Compound, Space group, Case, experiment, Method, Remark, Result
CoMgO2, "Pmn21, #31", -, -, DFT (PBE), not the ground state; doubtful, mean electron mass 0.27 m_e
TiTaC2, "P-6m2, #187", under 3 GPa pressure, -, DFT (PBEsol), -, density of states at the Fermi level 0.446 states/eV per atom; mean Fermi velocity 5.213 10⁵ m/s
B2NP, "Amm2, #38", -, -, GFN1-xTB (tight binding), -, mean electron mass 0.56 m_e
RuSr2GeO6, "I4/m, #87", -, -, DFT (PBEsol), -, volume 11.6 Å³/atom
Pb2MnTiSi2, "C2/m, #12", -, -, DFT (PBEsol), -, mean distance from the Ti site to its 10 nearest neighbours 2.810 Å
C15 NaAu2, -, "ε_[110] = +1.5%, uniaxial", -, DFT (PBEsol), -, "density of states within about 0.2 eV of the Fermi level 0.230 states/eV per atom; energy relative to the unstrained cell 1.114 meV/atom; uniaxial stress, positive in tension 1.411 GPa"
Hg2La, "P6/mmm, #191", -3% equibiaxial strain in (0001), unstrained Hg2La (P6/mmm): volume = 25.83 Å³/atom (diffraction), PET-OMat-S (machine-learned potential), -, volume 26.8 Å³/atom
TiO2, "P42/nmc, #137", -, TiO2 (P42/mnm): volume = 10.38 Å³/atom (diffraction), DFT (PBEsol), -, volume 9.7 Å³/atom
MoWNb2S8, "Pmm2, #25", -, -, rev-vdW-DF2, -, volume 18.6 Å³/atom
ZrPbO2I2, "P4mm, #99", -, -, SevenNet-0+D3(BJ) (machine-learned potential), -, elastic constant C44 12.22 GPa; Poisson's ratio (Hill average) 0.281
TiZrLi4Si2O10, "P4mm, #99", +2.4% equibiaxial strain in (001), -, PET-OMat-S (machine-learned potential), -, volume 11.0 Å³/atom
PbSi3C4, "P3m1, #156", "ε_[11-20] = -0.75%, uniaxial", -, GFN1-xTB (tight binding), -, "energy relative to the unstrained cell 0.657 meV/atom; uniaxial stress, positive in tension -2.249 GPa"
cubic SrHfO3, Pm-3m, at 3 GPa, "SrHfO3 (Pnma): band gap = 6.1 eV (film, spectroscopic ellipsometry)", DFT-LDA, -, calculated smallest direct gap 3.816 eV
GaAlIn2As3Sb, "Amm2, #38", "Amm2-ordered, unlike-pair fraction 50%", -, DFT (PBEsol), -, calculated band gap 0.00 eV
TiMoS4, "P-6m2, #187", -, -, rev-vdW-DF2, -, energy of formation -1.17 eV/atom
Hf2GeO6, "P-3m1, #164", -, -, DFT (PBEsol), without LO-TO splitting, top optical phonon 591 cm-1